Task: estimate the DD-r2SCANH result for a neutral S-site vacancy in F1 La1 S1 (P63/mmc, no. 194) (24-atom cell).
Answer: calculated width of the largest electronic gap close to EF 2.658 eV and calculated E_gap (HOMO-LUMO) 0.000 eV
Experimentally, undoped F1 La1 S1 (tetragonal, PbFCl type, P4/nmm) has an optical gap of 3.0 eV (diffuse reflectance).

Q: What does mBEEF give for a neutral Cs-site vacancy (16-fold site) in Be1 Cs4 P2 (R-3m, no. 166) (28-atom cell)?
A: The calculated width of the largest electronic gap close to EF is 1.517 eV and the calculated E_gap (HOMO-LUMO) is 0.000 eV.

Task: estimate the mBJ result for Al3 B1 P3 Sb1 (Amm2, no. 38).
Answer: calculated width of the largest electronic gap close to EF 1.455 eV and calculated E_gap (HOMO-LUMO) 1.455 eV

Task: estimate the r2SCANh result for a Cl-for-Si substitution (site 1 of 3) in orthorhombic BaSi2 (Pnma, no. 62) (6.25% Cl).
Answer: calculated width of the largest electronic gap close to EF 0.781 eV, calculated E_gap (HOMO-LUMO) 0.781 eV, cell spin magnetic moment 1 μB and maximum local spin moment 0.129 μB
As measured, undoped BaSi2 (Pnma) has a band gap of 1.3 eV.

Q: What does r2SCAN meta-GGA give for an Al-for-Mg substitution in ordered Mg0.25Cd0.75S (P-4m2, no. 115) (1 in 4)?
A: The calculated width of the largest electronic gap close to EF is 1.877 eV and the calculated E_gap (HOMO-LUMO) is 0.000 eV.

Task: estimate the r2SCAN0 result for neutral antisite Ti on the Si sublattice in O4 Si1 Ti1 (P-421m, no. 113) (48-atom cell).
Answer: calculated width of the largest electronic gap close to EF 4.385 eV and calculated E_gap (HOMO-LUMO) 4.385 eV

Q: What does WC give for F substituting for O (site 1 of 4) in K2ZnSi2O6 (C2221) (1 in 24)?
A: The calculated width of the largest electronic gap close to EF is 3.846 eV and the calculated E_gap (HOMO-LUMO) is 0.000 eV.

Task: estimate the DFT (PBEsol) result for PtN2 (Pa-3).
Answer: calculated width of the largest electronic gap close to EF 1.612 eV and calculated E_gap (HOMO-LUMO) 1.612 eV

Task: estimate the HSE03 result for Cs3RbAu2Sb2 (Pm).
Answer: calculated width of the largest electronic gap close to EF 1.467 eV and calculated E_gap (HOMO-LUMO) 1.467 eV

Task: estimate the HISS result for a C-for-O substitution (site 1 of 3) in O5 Ta2 (Cmmm, no. 65) (1 in 20).
Answer: calculated width of the largest electronic gap close to EF 2.866 eV, calculated E_gap (HOMO-LUMO) 2.866 eV, cell spin magnetic moment 2 μB and maximum local spin moment 1.129 μB
Measurements on undoped O5 Ta2 (phase not stated) find a band gap of 3.85 eV (crystalline).

Q: What does HSE06 hybrid DFT give for a neutral Tl-site vacancy in Br6 Se1 Tl2 (I4/m, no. 87) (36-atom cell)?
A: The calculated width of the largest electronic gap close to EF is 2.389 eV and the calculated E_gap (HOMO-LUMO) is 0.000 eV.

Task: estimate the HSE06 hybrid DFT result for Zn substituting for Ga in GaAl3PAs3 (Pmm2) (1 in 4).
Answer: calculated width of the largest electronic gap close to EF 1.869 eV and calculated E_gap (HOMO-LUMO) 0.000 eV

Task: estimate the RS-DDH result for a Ti-for-Sb substitution in Cl6 Li1 Sb1 Tl2 (C2/m, no. 12) (1 in 4).
Answer: calculated width of the largest electronic gap close to EF 3.790 eV, calculated E_gap (HOMO-LUMO) 3.790 eV, cell spin magnetic moment 1 μB and maximum local spin moment 0.895 μB

Q: What does DD-RSH-CAM give for a neutral N vacancy in HgZnC4N4Se4 (P1) (28-atom cell)?
A: The calculated width of the largest electronic gap close to EF is 3.281 eV, the calculated E_gap (HOMO-LUMO) is 3.281 eV, the cell spin magnetic moment is 1 μB and the maximum local spin moment is 0.480 μB.

Q: What does HSE06 hybrid DFT give for C substituting for O in Mg2SiO4 (Fd-3m) (1 in 32)?
A: The calculated width of the largest electronic gap close to EF is 3.849 eV, the calculated E_gap (HOMO-LUMO) is 3.849 eV, the cell spin magnetic moment is 2 μB and the maximum local spin moment is 1.017 μB.
In the lab, undoped Mg2SiO4 (forsterite, Pnma) shows a band gap of 8.7 eV (300 K, normal-incidence specular reflectance).

Task: estimate the r2SCAN meta-GGA result for a Ga-for-Sn substitution in ordered Sn0.125Si0.875 (I-42m, no. 121) (1 in 4).
Answer: calculated width of the largest electronic gap close to EF 0.583 eV and calculated E_gap (HOMO-LUMO) 0.000 eV

Task: estimate the HSE06@PBE result for demicheleite-(I) (BiSI) (Pnma).
Answer: calculated width of the largest electronic gap close to EF 2.495 eV and calculated E_gap (HOMO-LUMO) 2.495 eV
In the lab, BiSI (Pnma) shows a band gap of 1.63 eV (band-edge photoluminescence peak at room temperature).

Task: estimate the r2SCAN+rVV10 result for MgZn2O3 (Amm2).
Answer: calculated width of the largest electronic gap close to EF 1.665 eV and calculated E_gap (HOMO-LUMO) 1.665 eV
Experiment gives MgZn2O3 (alloy, P63mc) a band gap of 3.99 eV (film, optical transmission).

Task: estimate the r2SCAN meta-GGA result for Sb substituting for Te in Li2PdTeO6 (R3) (1 in 4).
Answer: calculated width of the largest electronic gap close to EF 2.166 eV and calculated E_gap (HOMO-LUMO) 0.000 eV

Q: What does HSE06+D3(BJ) give for Se substituting for S (site 1 of 2) in TaS2H (R3m) (1 in 14)?
A: The calculated width of the largest electronic gap close to EF is 2.684 eV and the calculated E_gap (HOMO-LUMO) is 2.684 eV.

Q: What does r2SCAN meta-GGA give for a Cu-for-Si substitution (site 1 of 2) in O2 Si1 (C2/c, no. 15) (1 in 12)?
A: The calculated width of the largest electronic gap close to EF is 5.027 eV and the calculated E_gap (HOMO-LUMO) is 0.788 eV.
Experimentally, undoped O2 Si1 (α-quartz, P3121) has a band gap of 8.9 eV.

Q: What does r2SCAN meta-GGA give for a S-for-O substitution (5-fold site) in Ca1 O3 Pd1 (Cmcm, no. 63) (1 in 30)?
A: The calculated width of the largest electronic gap close to EF is 1.014 eV and the calculated E_gap (HOMO-LUMO) is 1.014 eV.

Task: estimate the HSE06 hybrid DFT result for a neutral P interstitial in Ga3PAsSb (P-4m2) (24-atom cell).
Answer: calculated width of the largest electronic gap close to EF 0.371 eV and calculated E_gap (HOMO-LUMO) 0.000 eV

Q: What does HSE06 hybrid DFT give for neutral antisite Si on the Ge sublattice in ordered Ge0.125Si0.875 (Pmma, no. 51) (32-atom cell)?
A: The calculated width of the largest electronic gap close to EF is 1.135 eV and the calculated E_gap (HOMO-LUMO) is 1.135 eV.